CoCuAl (I4mm) by PBEsol -> crystallographic density Dx 7.174 g cm⁻³, mean NN distance 2.430 Å, lattice parameter a 2.837 Å, unit-cell parameter c 8.595 Å, mean distance between the cobalt site and the 14 closest atoms 2.621 Å
ordered Hf₀.₅Ti₀.₅S₂ (I4̄m2) by PBE -> crystallographic density Dx 4.417 g cm⁻³, mean NN distance 2.446 Å, lattice parameter a 4.951 Å, unit-cell parameter c 10.88 Å, mean distance between the sulfur site and the 3 closest atoms 2.480 Å
cubic ZnSe by r2SCAN -> crystallographic density Dx 5.274 g cm⁻³, mean NN distance 2.453 Å, lattice parameter a 5.665 Å, mean distance between the zinc site and the 4 closest atoms 2.453 Å; vs measured: density = 5.261 g/cm³ (zincblende), a = 5.668 Å (sphalerite, 298 K)
Hf3ZrO8 (Cmmm) by PBEsol -> crystallographic density Dx 9.837 g cm⁻³, mean NN distance 2.174 Å, lattice parameter a 7.116 Å, b lattice parameter 10.06 Å, unit-cell parameter c 3.558 Å, mean distance between the zirconium site and the 8 closest atoms 2.189 Å
ordered Zr₀.₁₂₅Hf₀.₈₇₅Si (Pmmm) by r2SCAN -> crystallographic density Dx 9.225 g cm⁻³, mean NN distance 2.699 Å, lattice parameter a 3.865 Å, b lattice parameter 7.551 Å, unit-cell parameter c 9.654 Å, mean distance between the hafnium site and the 12 closest atoms 2.951 Å
zinc-blende AlP, uniaxial strain ∥ [001]: -1.5% by PBEsol -> crystallographic density Dx 2.366 g cm⁻³, mean NN distance 2.364 Å, min. P–1NN distance 2.364 Å, first-shell P bond distance (max.) 2.364 Å, mean transverse strain ε_trans 0.520 %; vs measured: unstrained AlP (cubic, F-43m): density = 2.4 g/cm³ (300 K)
La₂ScAlO₆ (P2₁/c) by PBEsol -> crystallographic density Dx 6.206 g cm⁻³, mean NN distance 2.028 Å, lattice parameter a 5.525 Å, b lattice parameter 5.529 Å, unit-cell parameter c 9.543 Å, conventional unit-cell parameter β 125.1 degrees
MoMnAl (I4mm) by PBEsol -> crystallographic density Dx 7.436 g cm⁻³, mean NN distance 2.505 Å, lattice parameter a 2.948 Å, unit-cell parameter c 9.142 Å, mean distance between the manganese site and the 14 closest atoms 2.733 Å
AuGaOSe (Pmm2), at a pressure of 2 GPa by PBE+D3(BJ) -> crystallographic density Dx 9.164 g cm⁻³, mean NN distance 2.202 Å, mean distance between the gold site and the 8 closest atoms 2.783 Å
CaAgGe (P6̄2m) by r2SCAN -> crystallographic density Dx 5.691 g cm⁻³, mean NN distance 2.852 Å, lattice parameter a 7.087 Å, unit-cell parameter c 4.438 Å, mean distance between the silver site and the 12 closest atoms 3.104 Å
ordered AsGa₀.₅Al₀.₅N₂ (P3m1) by PBE -> crystallographic density Dx 4.159 g cm⁻³, mean NN distance 1.934 Å, lattice parameter a 3.135 Å, unit-cell parameter c 14.19 Å, mean distance between the arsenic site and the 4 closest atoms 2.314 Å
CoNiTaSi (P4mm) by LDA -> crystallographic density Dx 11.25 g cm⁻³, mean NN distance 2.406 Å, lattice parameter a 2.816 Å, unit-cell parameter c 6.080 Å, mean distance between the tantalum site and the 6 closest atoms 2.634 Å
ScLuO3 (R-3) by r2SCAN -> crystallographic density Dx 6.946 g cm⁻³, mean NN distance 2.109 Å
Cd₃S₂Se (C2) by PBE+D3(BJ) -> crystallographic density Dx 6.037 g cm⁻³, conventional unit-cell parameter β 90.17 degrees
CaMg2Bi2 (P-3m1) by PBE -> crystallographic density Dx 5.488 g cm⁻³, mean NN distance 3.023 Å, lattice parameter a 4.787 Å, unit-cell parameter c 7.726 Å, mean distance between the calcium site and the 6 closest atoms 3.327 Å; vs measured: density = 5.8 g/cm³ (Al2CaSi2 type, direct density measurement), a = 4.733, c = 7.678 Å (CaAl2Si2 type, trigonal, 300 K, neutron powder diffraction)
InAu₃O₂ (Cmme) by r2SCAN -> crystallographic density Dx 10.77 g cm⁻³, mean NN distance 2.080 Å, lattice parameter a 6.162 Å, b lattice parameter 7.550 Å, unit-cell parameter c 9.778 Å, mean distance between the gold site and the 2 closest atoms 2.049 Å
Lu₂GaYO₆ (P6̄m2) by LDA -> crystallographic density Dx 7.736 g cm⁻³, mean NN distance 2.059 Å, lattice parameter a 3.558 Å, unit-cell parameter c 11.84 Å, mean distance between the yttrium site and the 5 closest atoms 2.120 Å
V₄AlN₃ (P6₃/mmc) by PBEsol -> crystallographic density Dx 5.604 g cm⁻³, mean NN distance 2.081 Å, lattice parameter a 2.900 Å, unit-cell parameter c 22.19 Å, V-site bond distance averaged over the first neighbor shell 2.015 Å
LiNbO3-type GaFeO3 (R3c) by r2SCAN (remark: not the ground state) -> crystallographic density Dx 5.779 g cm⁻³, mean NN distance 1.941 Å, lattice parameter a 5.042 Å, unit-cell parameter c 13.59 Å, mean distance between the gallium site and the 6 closest atoms 2.003 Å; vs measured: GaFeO3 (Pna21): density = 5330 kg/m³, or 5.33 g/cm³
PbGeSTe (R3m) by r2SCAN -> crystallographic density Dx 6.553 g cm⁻³, mean NN distance 2.822 Å, lattice parameter a 4.195 Å, unit-cell parameter c 21.92 Å, mean distance between the lead site and the 3 closest atoms 2.802 Å
α-FeF₃ by PBEsol (remark: not the ground state) -> crystallographic density Dx 3.647 g cm⁻³, mean NN distance 1.939 Å, lattice parameter a 5.149 Å, unit-cell parameter c 13.43 Å, mean distance between the iron site and the 6 closest atoms 1.939 Å; vs measured: density = 3.52 g/cm³ (D0_12), a = 5.21, c = 13.32 Å (VF3 type)
2H-CuScO₂ (P6₃/mmc) by PBEsol -> crystallographic density Dx 4.658 g cm⁻³, mean NN distance 1.888 Å, lattice parameter a 3.199 Å, unit-cell parameter c 11.30 Å, mean distance between the scandium site and the 6 closest atoms 2.105 Å; vs measured: a = 3.216, c = 11.407 Å (100 K, diffraction)
MnBO₃ (R3̄) by PBEsol -> crystallographic density Dx 4.329 g cm⁻³, mean NN distance 1.506 Å, lattice parameter a 4.585 Å, unit-cell parameter c 14.38 Å, mean distance between the manganese site and the 6 closest atoms 2.007 Å
KYSn₂O₆ (Fm3̄m) by r2SCAN -> crystallographic density Dx 5.866 g cm⁻³, mean NN distance 2.180 Å, lattice parameter a 8.054 Å, shortest interatomic distance involving Sn 2.014 Å
ilmenite-type CaSnO₃ by PBE -> crystallographic density Dx 4.972 g cm⁻³, mean NN distance 2.127 Å, lattice parameter a 5.563 Å, unit-cell parameter c 15.46 Å, mean distance between the calcium site and the 6 closest atoms 2.394 Å; vs measured: a = 5.487, c = 15.287 Å (diffraction); CaSnO3 (perovskite type, Pnma): density = 5.572 g/cm³ (X-ray cell volume)
GeTiO₄ (P4̄2₁m) by PBEsol -> crystallographic density Dx 5.151 g cm⁻³, mean NN distance 1.905 Å, lattice parameter a 4.497 Å, unit-cell parameter c 5.883 Å, mean distance between the titanium site and the 6 closest atoms 1.953 Å
Li₃SrScTe₄ (P4̄3m) by PBE -> crystallographic density Dx 3.550 g cm⁻³, mean NN distance 2.888 Å, lattice parameter a 6.771 Å, mean distance between the scandium site and the 4 closest atoms 2.796 Å
fluorite-type SiO₂ by PBEsol -> crystallographic density Dx 4.269 g cm⁻³, mean NN distance 1.965 Å, lattice parameter a 4.538 Å, shortest interatomic distance involving Si 1.965 Å; vs measured: SiO2 (hexagonal quartz-like): density = 2.65 g/cm³
As₂O₂Te (R3m) by rev-vdW-DF2 -> crystallographic density Dx 6.022 g cm⁻³, mean NN distance 2.372 Å, lattice parameter a 3.494 Å, unit-cell parameter c 24.21 Å, mean distance between the arsenic site and the 3 closest atoms 2.291 Å
ordered PbZr₀.₅Ti₀.₅O₃ (Pmm2), initial symmetry Pm by PBE -> crystallographic density Dx 7.519 g cm⁻³, mean NN distance 2.044 Å, lattice parameter a 4.034 Å, b lattice parameter 7.986 Å, shortest interatomic distance involving Pb 2.488 Å
Sn₂SeH₂ (C2/m) by rev-vdW-DF2 -> crystallographic density Dx 5.113 g cm⁻³, mean NN distance 2.135 Å, lattice parameter a 9.450 Å, b lattice parameter 7.574 Å, unit-cell parameter c 5.821 Å, conventional unit-cell parameter β 96.86 degrees
ordered Sc₀.₅Ga₀.₅N (R3̄m) by PBEsol -> crystallographic density Dx 5.749 g cm⁻³, mean NN distance 2.163 Å, lattice parameter a 3.109 Å, unit-cell parameter c 14.77 Å, mean distance between the gallium site and the 6 closest atoms 2.150 Å